Simulation summary

hybrid DFT (HSE06) run on rhombohedral RbNa4AuP2 (R-3m) finished: computed band gap Eg = 1.15 eV
HSE06+D3(BJ) run on monoclinic MgCd2Cl6 (C2/m) finished: V/N = 23.5 A^3/atom
PET-OMAD-S (machine-learned potential) run on tetragonal Y2IrIn (P4/mmm) finished: V/N = 22.6 A^3/atom
DFT (PBEsol) run on PbFCl-type lanthanum fluoroselenide finished: mh* (harmonic average over directions) = 0.455 m_0, Hill shear modulus = 42.46 GPa, modulus of elasticity (Hill average) = 110.2 GPa, elastic tensor component C11 = 145.8 GPa, elastic tensor component C12 = 65.44 GPa
DFT (PBEsol) run on monoclinic Nb6C5 finished: V/N = 12.0 A^3/atom; vs expt.: volume 12.00 Å³/atom (diffraction)
PET-OMat-S+D3(BJ) (machine-learned potential) run on monoclinic ordered Hf0.5Zr0.5SnS4 (Cm) finished: V/N = 22.3 A^3/atom
DFT (r2SCAN) run on Hf2CSn MAX phase (P63/mmc) finished: formation energy = -0.86 eV atom⁻¹
vdW-DF3-opt2 run on rhombohedral Pb2TeCl2 (R-3m) finished: elastic tensor component C13 = 17.17 GPa, elastic tensor component C33 = 22.60 GPa, elastic tensor component C44 = 13.40 GPa, polycrystalline Poisson's ratio ν (Hill average) = 0.288